Computed values

Calculations on ordered W0.5Mo0.5Te2 [#187] (at 3 GPa) with rev-vdW-DF2 yield a mean atomic volume of 24 Å³ per atom.

Calculations on ordered Hf0.75Ti0.25N [#221] (+1.2% uniaxial strain along [111]) with PBEsol yield a mean atomic volume of 11 Å³ per atom.

Calculations on ordered SnS0.75Se0.25 [#65] with LDA yield a mean atomic volume of 24 Å³ per atom.

With PET-OMAD-S (machine-learned potential), we obtain for B3GaN2Sb2 [#156] a mean atomic volume of 13 Å³ per atom.

With PBE, we obtain for Mo3RuPt2Si3 [P3m1] a mean atomic volume of 17 Å³ per atom.

Calculations on GaIn2O6Sc [#146] (+1.5% biaxial strain in the (0001) plane) with MACE-MPA-0 (machine-learned potential) yield a mean atomic volume of 12 Å³ per atom.

Calculations on HfSi6TaTi [#3] with MACE-MPA-0 (machine-learned potential) yield a mean atomic volume of 15 Å³ per atom.

Calculations on MoN2Zr [#156] with PBEsol yield a mean atomic volume of 13 Å³ per atom.

With MACE-MPA-0+D3(BJ) (machine-learned potential), we obtain for AgCl2Li [#166] (-1% uniaxial strain along [0001]) a mean atomic volume of 19 Å³ per atom.

Calculations on BiMn2O7V [#8] (-2% biaxial strain in the (001) plane) with PBE yield a mean atomic volume of 12 Å³ per atom.

With vdW-DF-cx, we obtain for AuF2H2Sc [#160] (at 4.5 GPa) a mean atomic volume of 12 Å³ per atom.

With PBE, we obtain for ordered Ta0.25Nb0.75Bi [#25] (at 3 GPa) a mean atomic volume of 23 Å³ per atom.

With WC, we obtain for AgCl6Cs2Y [#225] a mean atomic volume of 29 Å³ per atom.

Calculations on Sn3Sr [#221] with PBE+D3(BJ) yield a mean atomic volume of 28 Å³ per atom.

With PBE, we obtain for Al2NP [#160] a mean atomic volume of 15 Å³ per atom.

With MACE-MPA-0 (machine-learned potential), we obtain for MnP-type PtSi (+2.4% biaxial strain in the (001) plane) a mean atomic volume of 16 Å³ per atom. In the lab, unstrained PtSi (Pnma) shows a volume of 14.79 Å³/atom (diffraction).